Simulation summary

1. ZnCaSi (P6₃/mmc), r2SCAN-relaxed structure: hybrid DFT (HSE06) (remark: its Fermi surface is small, so slight doping could change this greatly) resistivity–mean free path product for transport along a, constant-λ approximation 182 ×10⁻¹⁶ Ω m², c-axis ρ₀λ figure of merit in the constant-mean-free-path approximation 177 ×10⁻¹⁶ Ω m², resistivity-mean free path product ρλ in the constant-λ approximation (from the orientationally averaged conductivity) 180 ×10⁻¹⁶ Ω m²
2. gas-phase dissociation ReO(NMe2)⁻ → ReO + NMe2⁻: ωB97M-V//ωB97X-D3(BJ) (remark: not checked against measurements; a ground state's spin is unsure; lacks the spin-orbit correction) dissociation energy (T = 0 K) 4.54 eV
3. the reaction IrF* → Ir* + F* on Ir(211) precovered with 7.3 CO per nm², 1.09 nm² cell: harmonic transition-state theory on r2SCAN+rVV10//rev-vdW-DF2 (remark: the same calculation in rev-vdW-DF2 missed its lab check on clean surfaces' barriers; the layer rearranges into a higher form than its reference, and a lower one may exist; the layer has a lower arrangement that the search missed) decadic logarithm of the forward rate coefficient in s⁻¹ at 200 °C 3.6, decadic logarithm of the forward rate coefficient in s⁻¹ at 300 °C 5.1, decadic logarithm of the forward rate coefficient in s⁻¹ at 400 °C 6.1
4. one Nb atom on a freestanding ML h-BN membrane with a single N-site vacancy (V_N), as adsorbed, incident from above, supercell with 71 atoms in the sheet: r2SCAN+rVV10 top filled electronic level, measured from the vacuum level on the side where the atom sits -3.86 eV, LUMO energy relative to the vacuum level on the atom's side -2.79 eV
5. reaction of Si(NH₂)₃-N(SiH₃)₂ (Si3N4 cluster model) with two HF in water to break the Si–N bond, associative route in 1 M pre-associated etchant with 3 extra explicit solvent waters: ωB97M-V/C-PCM//B3LYP-D4 (remark: this method missed its lab check) ΔG(separated reactants → reactant complex) at 25 °C -0.3 kJ/mol, Gibbs energy of activation Δ‡G for TS1 measured from the isolated reactants (formation of the Si-F bond, 25 °C) 5.3 kJ/mol, Gibbs free energy of the first intermediate (adduct) relative to the separated reactants at 25 °C -27.2 kJ/mol, relative Gibbs energy of TS2 (2 H transfers, 25 °C, separated reactants = 0) -19.2 kJ/mol, relative Gibbs energy of the adduct INT2 (25 °C, separated reactants as zero) -47.2 kJ/mol, relative Gibbs energy of the third transition state (Si-F bond formation, 25 °C, separated reactants = 0) -37.5 kJ/mol
6. palladium–barium neutral-atom pair in isolation, best candidate found for the electronic ground state: scalar-relativistic r2SCAN energy difference ΔE between the second-lowest and lowest electronic configurations found at a separation of 0.5 Å 0.56 eV, energy difference ΔE between the second-lowest and lowest electronic configurations found at a separation of 0.7 Å 0.07 eV, energy difference ΔE between the second-lowest and lowest electronic configurations found at a separation of 0.8 Å 0.01 eV, energy difference ΔE between the second-lowest and lowest electronic configurations found at a separation of 0.9 Å 0.68 eV, energy difference ΔE between the second-lowest and lowest electronic configurations found at a separation of 1.3 Å 0.92 eV, energy difference ΔE between the second-lowest and lowest electronic configurations found at a separation of 1.4 Å 0.81 eV
7. gas-phase reaction SiH3Br → SiH2Br + H: a collision-limit estimate on PBE0-D3(BJ) with Lindemann falloff (remark: not checked against measurements) log₁₀ kub (s⁻¹), upper bound at T = 300 °C and p(N₂) = 100 Pa -18.7
8. amorphous form of In₂O₃, In atom (with a share of the trapped electrons; neighbours O at 2.16, 2.20, 2.27 and 2.33 Å; nearest metal In at 2.85 Å; 4.42 Å from the defect) at interstitial H (charge -1; as a hydroxyl; nearest metals In at 2.2 Å, In at 2.4 Å, In at 2.5 Å, In at 3.0 Å and In at 3.4 Å): HSE06 ΔSCF on r2SCAN geometries (remark: not checked against measurements; a learned potential made the glass; it may ionize in a larger cell; metals trap two of the electrons, and in HSE06 such forms are almost never as stable as charge +1; without the cell's charged background, about 0.2 eV higher per unit of positive charge) ΔEB(In 3d) with respect to the pristine-film In average -0.48 eV
9. [Hg(C₂H₃O₂)(H₂O)₃]+ in water, roughly trigonal bipyramidal, singlet, ligand bound by 2 carboxyl O; ligand, in any protonation state: acetate: ωB97M-V/SMD//B3LYP-D4 with no outer waters minimum Wiberg bond order between Hg and a carboxyl O of the ligand 0.05, highest Wiberg bond index for coordination of the ligand's carboxyl oxygen to mercury 0.34, lowest Hg–OH2 Wiberg bond index 0.11, max Wiberg BO for Hg–aqua bonds 0.15
10. CH₃-terminated Si(111) (one CH₃ per top-layer Si), etch step (*Si)3Si(CH3) + H2O(g) → (*Si)2Si(CH3)(OH) + *SiH (H2O breaking the Si-Si back bond), cell area 1.15 nm²: rev-vdW-DF2//r2SCAN+rVV10 (remark: r2SCAN+rVV10 missed its lab check on barriers) activation barrier relative to the adsorbed reactants 2.65 eV, transition-state energy minus the sum of the isolated reactant energies 2.54 eV, activation energy of the reverse reaction 1.74 eV, overall forward barrier (maximum energy rise between any two states in reaction order) 2.65 eV
11. transition state for the gas-phase protolysis reaction MoO₂Cl₂ + CH₃OH → MoO₂(CH₃O)Cl + HCl, singlet PES: ωB97X-D3(BJ) imaginary-mode wavenumber (magnitude) 681 cm^-1, net charge of the first reactant fragment from Hirshfeld population analysis -0.07 e
12. 4H-silicon carbide, vanadium substitutional on silicon, lattice site of multiplicity 2 and Wyckoff letter a, bonded to 4 C, bond lengths averaging 1.88 Å: r2SCAN with HSE06 band edges (remark: this method missed its lab check on levels) no-phonon line energy for electron trapping by the defect in charge state +1 1.67 eV, relaxation energy for electron capture in charge state +1 0.35 eV, average phonon energy for electron capture in charge state +1 93 meV, Huang–Rhys factor (lower bound) for electron capture in the +1 charge state 3.8, classical barrier for electron capture by multiphonon emission at a center of charge +1 1.22 eV, FWHM at room temperature of the luminescence from electron capture by a centre of charge +1 0.44 eV
13. β-silicon nitride (P6₃/m), nitrogen vacancy (V(N)), N site surrounded by 3 Si atoms averaging 1.73 Å away, m_tot(q = +3) = 0 μB, m_tot(q = +2) = 1 μB: DFT (r2SCAN) (remark: one charge is never the lowest (negative U)) offset ΔQ of the potential energy curve minima for charge states +3 and +2 3.87 amu^½ Å, maximum ionic displacement between the +3 and +2 charge states 0.41 Å
14. 2H-WS2 (P63/mmc) with P on 1% of the S sites (3.7×10²⁰ cm⁻³), bulk layered crystal, periodic array of neutral dopants, at the undoped r2SCAN+rVV10 lattice, no spin-orbit coupling: TASK on r2SCAN+rVV10 geometries (remark: not checked against measurements) energy of the conduction valley at 0.25 of the way from K to H relative to the band edge (undoped host) 0.022 eV, change on doping in the energy of the conduction valley at 0.25 of the way from K to H relative to the band edge 0.001 eV
15. AlN(0001), with NH2 on three in four of the top Al atoms and NH3 on the rest, C atom (in C2H3O2, which has no bond to the surface; bonded to 2 O and C) of reacted acetic acid (split into C2H3O2 (with no bond to the surface) and H (on N)), coverage 1.00 per nm²: PBEsol ΔSCF on r2SCAN+rVV10 geometries (remark: not checked against measurements; the slab has an unscreened polarization field; other products may be lower) chemical shift ΔEb of the carbon 1s binding energy relative to carbon bonded to 2 oxygen atoms and to carbon in AcOH vapour -3.59 eV
16. hexagonal pentatitanium trisilicide: rev-vdW-DF2 average volume per atom 15.3 A^3/atom [measured: volume = 15.57 Å³/atom (diffraction)]